Simulation summary

Task: estimate the RPA@r2SCAN result for LiO [P63/mmc] (started as wurtzite).
Answer: structural energy difference relative to the P63/mmc form 548.8 meV atom⁻¹

Q: What does LDA give for HfMn₂Sb₂ [I4/mmm, No. 139]?
A: The net magnetization is 1.01 μ_B/atom.

Task: estimate the HSE result for LaAlTiO₅ [C2/c, No. 15].
Answer: minimum distance from La to its nearest neighbors 2.303 Å and distance from La to its farthest first-shell neighbor 2.607 Å

Task: estimate the r2SCAN+D3(BJ) result for C₇H₉NO₆S [P-1, No. 2] (0.5 GPa).
Answer: unit-cell parameter a 5.031 Å, b 7.377 Å, cell length c 11.76 Å, volumetric mass density 1.802 g/cc, nearest-neighbor distance averaged over all atoms 1.161 Å and minimum distance from S to its nearest neighbors 1.447 Å
As measured, C7H9NO6S (P-1) has a = 5.206, b = 7.577, c = 11.837 Å (single crystal, 293 K, single-crystal X-ray diffraction, on the paper's own axes).

Task: estimate the GGA-PBEsol result for molybdenum digermanide (MoGe₂) [P6₂22, No. 180] ((0001)-plane biaxial strain: -0.75%).
Answer: mean atomic volume 14.7 A^3/atom
Experiment gives unstrained MoGe2 (Pnma) a volume of 15.65 Å³/atom (diffraction).

Q: What does PET-OMat-S (machine-learned potential) give for Tl₂TeCl₄I₂ [I4/m, No. 87]?
A: The VRH shear modulus G is 3.54 GPa, the VRH-averaged elastic modulus E is 9.18 GPa, the second-order elastic constant C11 is 11.36 GPa, the second-order elastic constant C12 is 3.10 GPa, the second-order elastic constant C13 is 6.22 GPa and the second-order elastic constant C33 is 18.49 GPa.

Task: estimate the HSEsol result for In₄Al₂PAs₅ [P3m1, No. 156].
Answer: calculated minimum direct band gap 1.023 eV

Task: estimate the HSE result for PbZn₃S₃Te [R3m, No. 160].
Answer: calculated bandgap 0.83 eV